{"compound": "zircon-type LuPO₄", "system": "at p = 4 GPa", "method": "PET-MAD-S 1.6+D3(BJ) (machine-learned potential)", "directionally averaged lattice thermal conductivity κL at 300 K [W/mK]": 15.18, "lattice contribution to the thermal conductivity normal to the c axis at 300 K [W/mK]": 13.66, "κL,c(300 K) [W/mK]": 18.22, "isotropic average of the lattice thermal conductivity tensor at 300 K in the absence of isotopic disorder [W/mK]": 15.19, "experiment": "LuPO4 (I41/amd) at ambient pressure: thermal conductivity = 11.97 W/(m K) (polycrystal, 98% dense, 293 K, from thermal diffusivity and specific heat)"}
{"compound": "ZrTa₂Mo", "space_group": "P4/mmm", "method": "EAM (force field)", "remark": "doubtful: it relaxed to a cell whose proportions differ from the given one's by over 8%", "lowest zone-center optical phonon frequency (negative if imaginary) [cm-1]": 102.6}
{"compound": "delafossite InCuO₂", "space_group": "R3̄m", "method": "DFT-r2SCAN", "a [Å]": 3.311, "c lattice constant [Å]": 17.39, "theoretical density [g/cc]": 6.348, "average nearest-neighbor distance ⟨dNN⟩ [Å]": 1.923, "average distance between In and its 6 nearest neighbours [Å]": 2.187, "experiment": "a = 3.29, c = 17.39 Å (3-layer polytype, powder)"}
{"compound": "Ca5B3O9F", "space_group": "Cm", "system": "-1.5% uniaxial strain along [010]", "method": "DFT-HSE06", "calculated band gap [eV]": 6.06}
{"compound": "Zr₂N₂Se", "space_group": "P6₃/mmc", "system": "(0001)-plane biaxial strain: -0.5%", "method": "PET-OMAD-S+D3(BJ) (machine-learned potential)", "lowest zone-center optical phonon frequency (negative if imaginary) [cm-1]": 80.51}
{"compound": "Pd2B", "space_group": "Pnnm", "system": "-3.6% biaxial strain in the (100) plane", "method": "DFT-r2SCAN", "a [Å]": 4.958, "unit cell dimension b [Å]": 4.950, "c lattice constant [Å]": 3.033, "theoretical density [g/cc]": 9.978, "average nearest-neighbor distance ⟨dNN⟩ [Å]": 2.090, "min. Pd–1NN distance [Å]": 2.090, "experiment": "Pd2B (Pnnm): a = 4.692, b = 5.127, c = 3.11 Å (diffraction, on the paper's own axes); unstrained Pd2B (orthorhombic, Pnnm): density = 9.93 g/cm³ (theoretical density)"}
{"compound": "RhCu₃", "space_group": "Pmm2", "method": "DFT-r2SCAN", "heat of formation [eV/atom]": 0.05}
{"compound": "BaHBrCl", "space_group": "Pm", "method": "DFT (LDA)", "calculated lowest direct bandgap [eV]": 4.766}
{"compound": "LiYBr₄", "space_group": "C2/m", "method": "GAM", "remark": "doubtful", "electron band mass [m_e]": 1.15}
{"compound": "In₅N₂PAs₂", "space_group": "R3m", "method": "DFT-r2SCAN", "average volume per atom [Å³ per atom]": 22.3}
{"compound": "WMoSSe₃", "space_group": "Pmn2₁", "method": "HISS", "calculated lowest direct bandgap [eV]": 1.762}
{"compound": "WRu₃", "space_group": "P6₃/mmc", "method": "MS0", "average volume per atom [Å³ per atom]": 13.9}
{"compound": "LuWO₄", "space_group": "P2/c", "system": "at p = 10 GPa", "method": "DFT-PBEsol", "lowest zone-center optical phonon frequency (negative if imaginary) [cm-1]": 99.23}
{"compound": "AgGaGeSe₄", "space_group": "I4̄", "method": "r2SCAN+D3(BJ)-ATM", "average volume per atom [Å³ per atom]": 25.0}
{"compound": "Rb5NaO2Te", "space_group": "P4/mmm", "method": "TM", "harmonic mean of the directional hole effective masses [m_e]": 2.438}
{"compound": "Ga₂BN₂P", "space_group": "Imm2", "method": "DFT-r2SCAN", "lowest zone-center optical phonon frequency (negative if imaginary) [cm-1]": 183.5, "directionally averaged lattice thermal conductivity κL at 300 K [W/mK]": 83.19, "isotropic average of the lattice thermal conductivity tensor at 300 K in the absence of isotopic disorder [W/mK]": 89.06}